How well do first-principles methods describe cubic perovskite CsHgCl3?

Lattice constant a
- measured: 5.44 Å (perovskite)
- calculated, DFT (PBEsol): 5.278 Å
- calculated, DFT (r2SCAN): 5.33 Å
- calculated, DFT (PBE): 5.401 Å

Volume
- measured: 32.20 Å³/atom (diffraction)
- calculated, MACE-MPA-0 (machine-learned potential): 31.6 Å³/atom
- calculated, PBE+D3: 30.89 Å³/atom
- calculated, PBEsol+D3: 29.45 Å³/atom
- calculated, hybrid DFT (HSE06): 30.5 Å³/atom
- calculated, DFT (PBE): 31.51 Å³/atom
- calculated, PET-OMAD-S (machine-learned potential): 29.18 Å³/atom
- calculated, PBEsol+SOC: 29.13 Å³/atom
- calculated, DFT (r2SCAN): 30.2 Å³/atom
- calculated, HSE06+D3: 29.26 Å³/atom
- calculated, M06-SX: 30.37 Å³/atom
- calculated, DFT (LDA): 28.43 Å³/atom
- calculated, TPSS: 31.35 Å³/atom
- calculated, DFT (PBEsol): 29.38 Å³/atom
- calculated, PET-MAD-S 1.6 (machine-learned potential): 30.24 Å³/atom